DFT results

Compound	Space group	System	experiment	Theory	Remark	Computed E_gap [eV]
Mg2ZrGeN4	Cm, no. 8	-	-	HSE06@PBE	-	1.1
Mn3FeNi4	Cmmm, no. 65	-	-	DFT (LDA)	-	0.0
CaPd2Ge2	I4/mmm, no. 139	-1.5% equibiaxial strain in (001)	unstrained CaPd2Ge2 (I4/mmm): band gap 0 eV (a metal, no gap)	DFT-PBE	-	0.0
ordered Al0.5Ga0.5P0.5As0.5	C2, no. 5	-	-	DFT-PBE	-	1.3
CoNiSi4	P4/mmm, no. 123	uniaxial strain ε = -2.4% along [100]	-	DFT-PBEsol	-	0.0
MgHg2PbS4	P3m1, no. 156	-	-	GLLB-SC	-	1.4
ZnSiN2	P3m1	+3.6% biaxial strain in the (0001) plane	-	GW (G0W0@PBE)	-	1.2
Ba2ScTaO6	Pmm2	+3% uniaxial strain along [100], other dimensions held	unstrained Ba2ScTaO6 (Fm-3m): band gap 4.66 eV (powder, diffuse reflectance)	DFT-PBE	-	1.3
PbSiC2	P6_3mc, no. 186	using the SnSiC2 cell parameters	-	DFT (LDA)	-	1.0
Nb2O5	Cmmm, no. 65	using the Sb2O5 cell parameters	unstrained Nb2O5 (phase not stated): band gap 3.4 eV (approximate)	DFT-PBEsol	-	1.4
forsterite (Mg2SiO4)	Pnma	at 2.5 GPa	Mg2SiO4 (forsterite, Pnma) at ambient pressure: band gap 8.4 eV (single crystal)	HSE06@PBE	-	6.9
Hf3Sn3N8	P-6, no. 174	at 10 GPa	-	HSE06@PBE	-	2.0
HgCd2S2Se	P3m1, no. 156	-	-	r2SCAN+D3(BJ)	-	0.6
Pt6AgIn	P4/mmm, no. 123	-2% equibiaxial strain in (110)	-	DFT-r2SCAN	-	0.0
CdSn5O6	Cmm2, no. 35	-	-	DFT-HSE06	doubtful: the step to a band edge, which was taken from another method's bands, may not hold here	0.6
K6MnSe4	P6_3mc, no. 186	FM	-	r2SCAN0	-	3.3
SnGeSi4N8	Pm	-1% biaxial strain in the (001) plane	-	PBE0@PBE	-	4.9
ordered Sn0.5Si0.5Ge2Pb	Amm2, no. 38	-0.75% equibiaxial strain in (010)	-	DFT (LDA)	-	0.0
HfZr2GeO8	I-4, no. 82	-1% equibiaxial strain in (001)	-	HSE06@PBE	-	6.3
ordered InGa0.5Al0.5O3	P-6m2, no. 187	+1% biaxial strain parallel to (0001), zero out-of-plane strain	-	DFT-PBE	-	1.5
wurtzite SiC	-	strained +3.38% in shear between [0001] and [1-100]	unstrained SiC (2H, P63mc): band gap 3.3 eV (indirect)	GW (G0W0@PBE)	-	3.0
Fe5Co4Pd	P4/mmm, no. 123	-	-	DFT-PBEsol	-	0.0
In2Ga2Al3P7	I-4m2	-3% uniaxial strain along [001], other dimensions held	-	DFT (LDA)	-	1.3
Janus SnSSe	P3m1	-	SnSSe (alloy, P-3m1): band gap 1.59 eV (nanostructure, diffuse reflectance)	PBE0@PBE	-	2.1